Cr2F8KRb [#59]
functional: PBE+U
net magnetic moment: 0.00 μB/atom

Al2B2N3Sb [#38], pressurized to 8 GPa
functional: RPBE
density of states within about 0.2 eV of the Fermi level: 0.163 states/eV per atom

GePbSn2 [#156]
functional: PET-MAD-S 1.6 (machine-learned potential)
remark: without LO-TO splitting
highest zone-center phonon frequency: 243 cm-1

Pb3Tl2O5F2 [I4/mmm], on the lattice of Pb3In2O5F2
functional: DFT (PBEsol)
hole mass (harmonic mean over directions): 0.648 m_e

Cs2F12LiNi3 [#12]
functional: PBE+U
lattice constant a: 12.23 Å
lattice constant b: 7.285 Å
lattice constant c: 7.135 Å
β of the conventional cell: 123.4 °

B4N3P [#187]
functional: r2SCAN+D3(BJ)
remark: doubtful: the gap is so narrow that the bands may be inverted
mean electron effective mass: 0.04 m_e

PtSi2Ti [#11], (001) biaxial strain, ε = +0.75%
functional: DFT (PBEsol)
longest distance from Ti to its first shell of neighbours: 2.978 Å
strain normal to the (001) plane: -0.756 %

cubic cesium lead triiodide
functional: SCAN
volume: 50.6 Å³/atom
experimental value: CsPbI3 (Pnma): volume 44.39 Å³/atom (293 K, diffraction)

silica (SiO2) [#5], uniaxial strain ε = -1% along [010]
functional: PBE+D3(BJ)
remark: doubtful
hole mass (harmonic mean over directions): 4.707 m_e

GeO4Sn [#65]
functional: DFT (PBEsol)
computed band gap: 0.93 eV

B2N3Sb [#193]
functional: rev-vdW-DF2
bulk modulus: 148 GPa

antiperovskite Cr3GaN
functional: SCAN
volume: 10.9 Å³/atom